Computed values

When CsLi2Ba2Pt2 in I4/mmm is calculated with r2SCAN+rVV10, the bulk modulus is 12 GPa.

We ran r²SCAN on hexagonal NiSi in P6₃/mmc (spin-unpolarized) and found that its volume is 13 Å³ per atom. Measurements on NiSi (Pnma) find a volume of 12.15 Å³/atom (diffraction).

When monoclinic Ba₃Si₂Se₂ in P2₁/m is calculated with r²SCAN, the density is 4.27 g/cm³, the energy above competing phases is 49 meV/atom and the cohesive energy is 4.44 eV/atom.

When triclinic As₂Se₃ in P1̄ is calculated with r2SCAN+D4, the net moment is 0.0 μB per atom.

We ran r²SCAN on interstitial H in Co4SnSb12 in Im-3 and found that its binding energy of one added H atom is -0.67 eV, its volume that one added H atom takes up is 4.2 Å³ and its change of the cell's net moment with one H atom added is 0.00 μB.

When neutral V_Ga in triclinic Li₈Sr₈Mg₂Ga₈Al₁₃SiN₃₁ in P1 (gallium chemical potential at its upper limit) is calculated with r²SCAN, the defect formation energy is 1.1 eV.

When NaSi5As2 in C2/m is calculated with r²SCAN, the net moment is 0.0 μB per atom.

When cubic LiMg₃Cu₄Sb₄ in P4̄3m is calculated with r²SCAN, the volume is 19 Å³ per atom.

When monoclinic AgCdGaTe₃ in Cm is calculated with r2SCAN+rVV10, the shear modulus is 15 GPa and the Young's modulus is 40 GPa.

When triclinic LiCa₂Mg₂AlN₄ in P1̄ is calculated with DD-r2SCANH, the excess of the least direct gap over the band gap by DD-r2SCANH is 0.00 eV.

When hexagonal PtGa(112̄0) in P6₃/mmc is calculated with RPBE, the adsorption energy of CO by RPBE is -0.72 eV.

When orthorhombic AgGaP₂S₆ in Pbca is calculated with r2SCAN+rVV10, the barrier to sliding is 9.93 meV/Å².